Computed values

formula, space group, case, functional, remark, result, expt.
wurtzite Si0.5Ge0.5, No. 186, -1.5% [1-100] uniaxial strain, DFT (PBEsol), without LO-TO splitting, maximum zone-center phonon frequency (no LO-TO splitting) 410 cm^-1, "Si0.5Ge0.5 (diamond-type random alloy, Fd-3m): highest zone-centre phonon = 490 cm⁻¹ (film, 300 K, Raman scattering)"
NbW2Mo3, No. 35, "+3% (010) biaxial strain, out-of-plane dimension fixed", PET-MAD-S 1.6 (machine-learned potential), -, "energy relative to the unstrained structure 38.54 meV atom⁻¹; average in-plane normal stress (+ tensile, − compressive) 12.37 GPa", -
Ga6AlSb2As5, Cm, -, GFN1-xTB (tight binding), -, elastic Debye temperature θ_D 261.1 K, -
InAl2As3, P3m1, -, r2SCAN meta-GGA, -, cell volume per atom 24.6 A^3/atom, -
Ge3C, No. 186, +0.75% equibiaxial strain in (0001), optB88-vdW, -, DOS within ~0.2 eV of E_F 0.163 states/eV per atom, -
ordered AlSb0.25P0.25As0.5, No. 6, -1% equibiaxial strain in (001), HSE06@PBE, -, calculated lowest direct band-gap energy E_dir 1.236 eV, -
cubic CsO4Cl, -, -, revPBE, without LO-TO splitting, maximum zone-center phonon frequency (no LO-TO splitting) 996 cm^-1, -
Zr2CS MAX phase, P63/mmc, -, PW91, -, calculated energy gap 0.00 eV, "band gap = 0 eV (211 MAX phase, hexagonal, metallic, no gap)"
BiFeO3, R3c, at 5 GPa, CHGNet 0.3.0 (machine-learned potential), -, cell volume per atom 12.1 A^3/atom, BiFeO3 (R3c) at ambient pressure: volume = 12.48 Å³/atom (diffraction)
ordered Ge0.25Si0.75O2, No. 65, -, GW (G0W0 from PBE), -, calculated lowest direct band-gap energy E_dir 6.630 eV, -
SnMgO2, -, "two-dimensional crystal, uniaxially strained by -1.5% along a shortest lattice vector", DFT (PBE), -, average nearest-neighbor distance 2.058 Å; thickness between the outermost atoms 1.483 Å; minimum first-shell distance around Sn 2.258 Å; maximum first-shell bond length around tin 2.260 Å; in-plane strain perpendicular to the loading direction 1.032 %, -
B2 AuZn, Pm-3m, -, vdW-DF-cx, -, DOS within ~0.4 eV of E_F 0.223 states/eV per atom, -